Computed values

| Crystal | Space group | Case | Method | Remark | Result | experimental value |
|---|---|---|---|---|---|---|
| Ti3TaNb2Ru6 | No. 164 | neutral point defect V_Ti (site 2 of 2), 36-atom supercell, elemental reference states | r2SCAN+SOC | - | defect formation energy 1.8 eV | - |
| ZrPt2Si2 | No. 129 | neutral point defect Zr_Pt (5-fold site), 40-atom host supercell | HSE | - | density of states within about 0.4 eV of the Fermi level 0.310 states/eV per atom | - |
| Ag3BiSe4 | C2/m | Sb substituting for Se (next to 4 Ag and 2 Bi), 1 in 16 | vdW-DF-cx | doubtful: it includes the strain energy of another functional's geometry | substitution energy 0.7 eV | - |
| NaO2Cl | C2/c | (110) surface, 12.9 Å film | HSE | - | electron affinity 1.3 eV | - |
| U2BiN2 | No. 139 | - | GGA-PBEsol | - | volume 18 Å³/atom | volume 19.37 Å³/atom (diffraction) |
| Cu4TlS3 | No. 123 | neutral point defect Cu_i, 32-atom supercell, elemental reference states | GGA-PBEsol | - | defect formation energy 0.6 eV | - |
| Fe13Ir3 | No. 123 | neutral point defect V_Ir (site 2 of 3), 32-atom simulation cell, Ir-rich chemical potentials | GGA-PBEsol | - | defect formation energy 2.3 eV | - |
| PtCu2Al | No. 216 | - | EAM (force field) | without LO-TO splitting | top optical phonon 287 cm-1 | - |